Computed values

HSE12s predicts that a (010)-oriented surface of Na2Li2NpO5 (#8) (t_film = 4.5 Å) has a net magnetic moment μ of 0.1 μB/atom.
optB86b-vdW predicts that PdCo2NiGe2 (#156) has a net magnetic moment μ of 0.0 μB/atom.
PBEsol+SOC gives GdNi4Si (#65) a net magnetic moment μ of 1.2 μB/atom. In the lab, GdNi4Si (Cmmm) shows a saturation moment per atom of 1.2 μB (powder, 5 K, magnetisation in 50 kOe).
optB88-vdW predicts that a (11-20)-oriented surface of Co2PtNiCu4 (#156) (t_film = 6.4 Å) has a net magnetic moment μ of 0.5 μB/atom.
DFT (LDA) gives CsKMoOF5 (#44) a net magnetic moment μ of 0.1 μB/atom.
DFT (r2SCAN) gives a (10-10)-oriented surface of Pd2NiAu (#166) (t_film = 5.6 Å) a net magnetic moment μ of 0.4 μB/atom.
mTASK gives a (110)-oriented surface of ScIrCoSn (#216) (t_film = 8.9 Å) a net magnetic moment μ of 0.3 μB/atom.
DFT-PBEsol predicts that europium diselenide (EuSe2) (#71) has a net magnetic moment μ of 2.0 μB/atom. Measurements on EuSe2 (tetragonal, I4/mcm) find a saturation moment per atom of 2.333 μB (single crystal, in a saturating field, 2 K, isothermal magnetisation).
DFT-PBEsol predicts that a (010)-oriented film of Hf3Ti2In (~13 Å thick ({110} of the parent tetragonal lattice), outermost Ti replaced by Mn) has a net magnetic moment μ of 0.4 μB/atom.
PBEsol+U gives K2NaUCl6 (Fm-3m) a net magnetic moment μ of 0.3 μB/atom.
hybrid DFT (HSE06) predicts that Ca5Ir3S6O6 (#189) has a net magnetic moment μ of 0.2 μB/atom.
BEEF-vdW predicts that a (100)-oriented surface of CrFe3Ir4 (#139) (t_film = 9.3 Å) (remark: doubtful) has a net magnetic moment μ of 0.8 μB/atom.
hybrid DFT (HSE06) predicts that RuBiO4 (#63) has a net magnetic moment μ of 0.3 μB/atom.
hybrid DFT (HSE06) predicts that a (001)-oriented surface of Fe4Al3 (#139) (t_film = 9.8 Å) has a net magnetic moment μ of 1.5 μB/atom.
DFT-PBEsol gives a (100)-oriented surface of Cu2NiO3 (#59) (t_film = 5.9 Å) (remark: not the ground state) a net magnetic moment μ of 0.1 μB/atom.
DFT-PBEsol gives a (001)-oriented surface of K2IrO4 (#12) (t_film = 11.6 Å) a net magnetic moment μ of 0.1 μB/atom.
DFT (LDA) predicts that Fe6Ga2B (#189) has a net magnetic moment μ of 1.4 μB/atom.
DFT (r2SCAN) predicts that Ba2EuCu6Al3 (#12) has a net magnetic moment μ of 0.6 μB/atom.
v2-sregTM gives Mn3Co5 (#25) (remark: doubtful) a net magnetic moment μ of 0.7 μB/atom.
DFT-PBEsol predicts that a (100)-oriented surface of MnFeSn4 (#97) (t_film = 12.9 Å) has a net magnetic moment μ of 0.6 μB/atom.
DFT (r2SCAN) predicts that a (100)-oriented film of YRu2GeSi (thickness ~8 Å, Co replacing the outermost Ru atoms) (remark: doubtful) has a net magnetic moment μ of 0.2 μB/atom.
hybrid DFT (HSE06) gives the (10-10) surface of CoAl5 (P-3m1) (4.9 Å film) (remark: doubtful) a net magnetic moment μ of 0.3 μB/atom.
DFT-PBEsol predicts that a (110)-oriented surface of FeCo4 (#87) (t_film = 4.4 Å) has a net magnetic moment μ of 1.9 μB/atom.
hybrid DFT (HSE06) gives a (11-20)-oriented surface of RbMgCrF6 (#149) (t_film = 7.8 Å) a net magnetic moment μ of 0.3 μB/atom.
r2SCAN+rVV10 gives Rh6CoPt2 (#12) a net magnetic moment μ of 0.5 μB/atom.
DFT (r2SCAN) gives VCu5 (#10) a net magnetic moment μ of 0.4 μB/atom.
hybrid DFT (HSE06) gives a (100)-oriented surface of YFe4As2 (#136) (t_film = 10.7 Å) a net magnetic moment μ of 1.5 μB/atom.
DFT-PBEsol predicts that ZrTi4Co (#123) has a net magnetic moment μ of 0.0 μB/atom.
DFT-PBEsol gives the (001) surface of SrRuPb2O6 (P21/c) (12.4 Å film) a net magnetic moment μ of 0.1 μB/atom.
DFT-PBEsol gives Fe3Pd2Pt2Ni2 (#8) a net magnetic moment μ of 1.3 μB/atom.
MS0 gives the (11-20) surface of Co2AgAl4 (R-3m) (7.0 Å film) a net magnetic moment μ of 0.3 μB/atom.
DFT-PBEsol predicts that a (110)-oriented surface of SrFeO2Cl (#12) (t_film = 10.8 Å) (remark: not the ground state) has a net magnetic moment μ of 0.9 μB/atom.